Formula	Symmetry	Case	Functional	Remark	Result	experiment
NaAlI$_{4}$	No. 82	-	HSE06	-	formation enthalpy -1.1 eV atom⁻¹	-
TaAsTe(001)	No. 71	6.4 Å film	r2SCAN	-	⟨d$_{NN}$⟩ 2.767 Å; slab thickness d between the centres of the outermost atoms 5.461 Å; smallest interatomic separation 2.609 Å	-
MoRu$_{2}$Ni$_{2}$	No. 107	-	HSE06	doubtful: it includes the strain energy of another functional's geometry	formation enthalpy 0.3 eV atom⁻¹	-
MnAuCuAl	F-43m	neutral Al vacancy, 32-atom cell	r2SCAN	-	N(E) within ~0.4 eV of E$_{F}$ 0.344 states/eV per atom; spin polarisation in the vicinity of the Fermi level -22.04 %; total magnetization of the cell 32.43 μ_B; maximum local spin moment 4.091 μ_B	-
sodalite-type Ca$_{4}$Al$_{6}$O$_{13}$	-	Ag on the Ca site (AgCa), 1 in 8	PBEsol	-	total magnetization of the cell 0.999 μ_B; maximum local spin moment 0.373 μ_B	-
Tl2PtCl4Br2	I4/mmm	(101) surface, 5.7 Å film	HSE06	-	electron affinity (EA) 4.6 eV	-
BaMo$_{2}$F$_{8}$(010)	No. 71	12.5 Å film	WC	not the ground state	maximum local spin moment 2.422 μ_B	-
Cd$_{4}$SnS$_{4}$Se(11$\bar{2}$0)	No. 160	7.8 Å film	HSE06	-	electron affinity (EA) 4.1 eV	-
MoRuAl(110)	No. 107	8.3 Å film	HSE12s	-	calculated E$_{gap}$ 0.0 eV	-
Sr$_{2}$Pb$_{4}$I$_{11}$Br	No. 6	-	rVV10	-	volumetric mass density 5.344 g/cm^3; ⟨d$_{NN}$⟩ 3.246 Å; a 8.052 Å; length of lattice vector b 4.651 Å; lattice parameter c 20.75 Å; ∠(a, c) of the conventional cell 97.38 °	-
WMoS$_{3}$Te	No. 160	neutral S on the Mo site (SMo), 24-atom cell, from the pure elements	rVV10	-	ΔE$_{f}$ 3.9 eV	-
InGaTe$_{3}$(100)	No. 5	6.4 Å film	HSE06	-	calculated E$_{gap}$ 1.2 eV	-
WReS$_{2}$Se$_{2}$	No. 8	nanosheet, 2 layers	MS-B86bl	-	N(E) within ~0.2 eV of E$_{F}$ 0.456 states/eV per atom	-
Co$_{5}$Se$_{8}$	No. 119	neutral H interstitial (H$_\text{i}$), 26-atom cell	HISS	-	N(E) within ~0.4 eV of E$_{F}$ 0.234 states/eV per atom	-
Al2AsSb	P3m1	(11-20) surface, 4.2 Å film	HSE06	-	electron affinity (EA) 3.5 eV	-
LaAg$_{4}$Sn	No. 216	-	rSCAN	-	N(E) within ~0.4 eV of E$_{F}$ 0.500 states/eV per atom	-
tsumoite (BiTe)	-	Pt on the Bi site (PtBi) (site 2 of 3), 1 in 18	r2SCAN+D3(BJ)	doubtful: the moment doesn't fit the electron count, so bands are partly filled on this k-mesh	calculated gap between the highest occupied and lowest unoccupied levels 0.000 eV	-
Hf$_{5}$RuZn$_{4}$	No. 123	Nb on the Hf site (NbHf) (site 1 of 3), 1 in 20	HSE06	-	calculated gap between the highest occupied and lowest unoccupied levels 0.000 eV	-
pyrochlore Y$_{2}$Ru$_{2}$O$_{7}$	-	Sn on the Y site (SnY), 1 in 8	PBEsol	doubtful: the cells may be in different spin or electronic states, so their differences needn't come from the stated change	substitution energy 5.4 eV	-
Pd$_{2}$Si	No. 157	-	r2SCAN+rVV10	-	N(E) within ~0.4 eV of E$_{F}$ 0.212 states/eV per atom	-
GaAl$_{4}$N$_{2}$P$_{3}$	No. 119	-	PBEsol	-	calculated gap between the highest occupied and lowest unoccupied levels 0.000 eV	-
2H ε-GaSe	-	Ti on the Ga site (TiGa) (site 1 of 2), 1 in 16	DD-r2SCANH	doubtful: the run may have ended in a false, metastable or unconverged electronic or spin state	calculated largest gap near E$_{F}$ 0.728 eV; calculated gap between the highest occupied and lowest unoccupied levels 0.000 eV	undoped GaSe (P-6m2): band gap = 2.03 eV (300 K, quoted from Bube 1960)
HfZr7O4	Cm	-	r2SCAN	-	V/N 16 Å3/atom	-
Nb4VSn2	R-3m	(10-11) surface, 8.0 Å film	PBEsol	-	E$_{surf}$ 2.3 J/m2	-
Nb$_{3}$Au	No. 123	-	PET-OMAD-S (machine-learned potential)	-	V/N 17 Å3/atom	Nb3Au (Pm-3n): volume = 17.56 Å³/atom (diffraction)
Mn$_{3}$Sn$_{2}$(10$\bar{1}$1)	No. 166	8.9 Å film	MACE-MPA-0 (machine-learned potential)	not the ground state	E$_{surf}$ 1.0 J/m2	-
Ba2AgZn3	Fmmm	neutral Ba vacancy (next to 2 Ag and 10 Zn), 24-atom cell	r2SCAN	-	N(E) within ~0.4 eV of E$_{F}$ 0.669 states/eV per atom	-
Pb$_{4}$SnTe$_{5}$(100)	No. 71	4.5 Å film	HSE06	-	calculated E$_{gap}$ 1.5 eV	Pb0.8Sn0.2Te (alloy, Fm-3m): band gap = 0.21 eV (300 K, p-type, electrolyte contact, near-surface region, capacitance-voltage extrapolation)
InAl$_{3}$AsSb$_{3}$	No. 8	-	PBEsol	-	formation enthalpy -0.1 eV atom⁻¹	-
HfV$_{6}$Ge$_{6}$	No. 191	-	r2SCAN	-	a 5.151 Å; lattice parameter c 8.391 Å	-
Rb$_{2}$AcLaSe$_{4}$	No. 10	-	MGGAC	-	calculated largest gap near E$_{F}$ 3.121 eV; calculated gap between the highest occupied and lowest unoccupied levels 3.121 eV	-
Y$_{2}$RuFe$_{3}$(10$\bar{1}$0)	No. 194	13.1 Å film	PBEsol	-	⟨d$_{NN}$⟩ 2.594 Å; slab thickness d between the centres of the outermost atoms 11.95 Å; smallest interatomic separation 2.310 Å	-